Calculated properties

ordered W₀.₅Mo₀.₅S₁.₅Se₀.₅ [P3m1] (-4.5% (0001) biaxial strain, out-of-plane dimension fixed) was studied in HSE06@PBE, where its calculated bandgap energy equals 1.23 eV.

Within HSE03, Ag₂BiO₃ [Pc] is found to have a calculated bandgap energy of 1.44 eV. Measurements on Ag2BiO3 (Pnn2) find an optical gap of 1.25 eV (roughly, at an unstated temperature, by spectroscopic ellipsometry, on a polycrystal).

Within PBE0, ordered Hf₀.₅Ti₀.₅O₂ [P4/mmm] (in the HfZrO₄ lattice) is found to have a calculated bandgap energy of 3.31 eV. When Hf0.5Ti0.5O2 (orthorhombic, Pbcn) is measured, the optical gap is 3.42 eV (film, annealed, indirect allowed transition, XPS Hf:Ti 0.38:0.62, optical absorption).

Within GGA-PBE, an isolated sheet of MoSeTe (both in-plane lattice constants changed by +1.5%) is found to have a calculated bandgap energy of 1.12 eV.

tausonite (SrTiO₃) (ε_biax = -2.4% in the (110) plane) was studied in HSEsol, where its calculated bandgap energy equals 3.10 eV. In the lab, unstrained SrTiO3 (Pm-3m) shows a band gap of 3.2 eV (powder, photoelectrochemical photocurrent spectrum).

MgGaSe2I [P2/m] was studied in B3LYP, where its calculated bandgap energy equals 1.56 eV.

GaBAs2 [P3m1] (on the lattice of GaBP2) was studied in GGA-PBEsol, where its calculated bandgap energy equals 0.00 eV.

Within optB86b-vdW, Pd2TeSe3 [Pc] (-3% biaxial strain in the (001) plane) is found to have a calculated bandgap energy of 0.00 eV.

HfSn₃S₈ [C2/m] (ε_biax = +0.5% in the (100) plane) was studied in DFT-LDA, where its calculated bandgap energy equals 0.29 eV.

NbMoSe₃Te [P3m1] (ε_biax = -1% in the (0001) plane) was studied in r2SCAN+D3(BJ), where its calculated bandgap energy equals 0.00 eV.

Within r2SCAN+D3(BJ), AlBN₂ [P3̄m1] is found to have a calculated bandgap energy of 2.64 eV.

Within DFT-LDA, cubic Rb3Bi [Fm-3m] is found to have a calculated bandgap energy of 0.00 eV.